{"formula": "thiospinel MgCr2S4", "xc": "LAK", "calculated band gap [eV]": 1.86}
{"formula": "Li2MgSnGe2 (lithium magnesium tin germanide)", "sg": "R3m", "case": "(0001) biaxial strain, ε = -0.8%", "xc": "DFT (PBE)", "volume [Å³/atom]": 21.2}
{"formula": "ordered GeS1.5Se0.5", "sg": "P3m1", "case": "using the Sn2S3Se cell parameters", "xc": "PBE+D3(BJ)", "mean distance to the nearest neighbour [Å]": 2.534, "mean distance from the Ge site to its 6 nearest neighbours [Å]": 2.541}
{"formula": "ordered W0.25Mo0.75N", "sg": "P2/m", "xc": "r2SCAN+D3(BJ)-ATM", "density of states within about 0.2 eV of the Fermi level [states/eV per atom]": 0.440}
{"formula": "In2Ga2PAs2Sb", "sg": "Pmm2", "case": "-0.8% uniaxial strain parallel to [001]", "xc": "DFT (PBEsol)", "energy relative to the unstrained cell [meV/atom]": 0.301, "uniaxial stress, positive in tension [GPa]": -0.444}
{"formula": "Nb2Mo2O11 (niobium molybdenum oxide)", "sg": "R-3m", "xc": "r2SCAN+D3(BJ)-ATM", "remark": "doubtful", "hole mass (harmonic mean over directions) [m_e]": 2.257}
{"formula": "MoSSe", "sg": "P-6m2", "case": "-1.5% uniaxial strain parallel to [11-20]", "experiment": "MoSSe (Janus 1H monolayer, P3m1): optical gap 1.75 eV (monolayer, 77 K, photoluminescence)", "xc": "HSEsol", "calculated band gap [eV]": 1.24}
{"formula": "ordered Ta0.25Nb0.75N", "sg": "Pmm2", "case": "(001) biaxial strain, ε = -3%", "xc": "PET-OMAD-S (machine-learned potential)", "volume [Å³/atom]": 10.1}
{"formula": "RbLiTa2O6 (rubidium lithium tantalum oxide)", "sg": "Amm2", "xc": "DFT (PBE)", "energy of formation [eV/atom]": -2.61}
{"formula": "zinc blende CuCl", "case": "(110) biaxial strain, ε = +0.75%", "xc": "GFN1-xTB (tight binding)", "energy relative to the unstrained cell [meV/atom]": 0.515, "mean in-plane stress, positive in tension [GPa]": 0.531}
{"formula": "ScInAlN3 (scandium indium aluminum nitride)", "sg": "P3m1", "xc": "HSEsol", "calculated band gap [eV]": 2.87}
{"formula": "Ge5SSeTe3", "sg": "Cm", "case": "+3% uniaxial strain parallel to [010]", "xc": "DFT (PBE)", "volume [Å³/atom]": 26.0}
{"formula": "RuCoNi2Al4 intermetallic", "sg": "R-3m", "case": "(0001) biaxial strain, ε = -1.6%", "xc": "revPBE", "density of states within about 0.2 eV of the Fermi level [states/eV per atom]": 0.464, "spin polarisation near the Fermi level [%]": 11.79, "largest spin moment on one atom [μB]": 0.718}
{"formula": "Pb3S2Se", "sg": "P-3m1", "case": "(0001) biaxial strain, ε = -3%", "xc": "HSE06 hybrid DFT", "remark": "doubtful: the gap is so narrow that the bands may be crossed or inverted", "calculated band gap [eV]": 0.11}
{"formula": "ScInGa2O6 (scandium indium gallium oxide)", "sg": "R3", "case": "(0001) in-plane biaxial strain of +1.5%, no out-of-plane cell relaxation", "xc": "DFT (PBE)", "hole mass (harmonic mean over directions) [m_e]": 2.071}
{"formula": "Li2CdSiS4", "sg": "I-4", "xc": "DFT (PBE)", "volume [Å³/atom]": 21.3}
{"formula": "Pt2AgNiSi4 (platinum silver nickel silicide)", "sg": "Pm", "xc": "DFT-LDA", "density of states within about 0.2 eV of the Fermi level [states/eV per atom]": 0.359}
{"formula": "Na5AgTe3", "sg": "P-62m", "xc": "r2SCAN meta-GGA", "volume [Å³/atom]": 33.0}
{"formula": "AlNb intermetallic", "sg": "P4/mmm", "xc": "DFT-LDA", "density of states within about 0.2 eV of the Fermi level [states/eV per atom]": 0.543, "mean Fermi velocity [10⁵ m/s]": 5.149}
{"formula": "ordered Zr0.5Ti0.5Cu", "sg": "Amm2", "case": "(100) biaxial strain, ε = -1.6%", "xc": "optB86b-vdW", "density of states within about 0.2 eV of the Fermi level [states/eV per atom]": 1.242, "mean Fermi velocity [10⁵ m/s]": 1.795}
{"formula": "FeCo2Ni intermetallic", "sg": "P-6m2", "xc": "PET-OMat-S (machine-learned potential)", "lowest optical phonon at the zone centre (negative if imaginary) [cm⁻¹]": 107.1}
{"formula": "LuCuBiI (lutetium copper bismuth iodide)", "sg": "P3m1", "xc": "DFT (PBEsol)", "energy of formation [eV/atom]": -0.21}
{"formula": "Fe4Co4CN", "sg": "P4/mmm", "xc": "DFT (PBE)", "net moment [μB/atom]": 1.32}
{"formula": "In3AlSb2Bi2", "sg": "Cm", "xc": "PET-OMat-S (machine-learned potential)", "bulk modulus [GPa]": 35}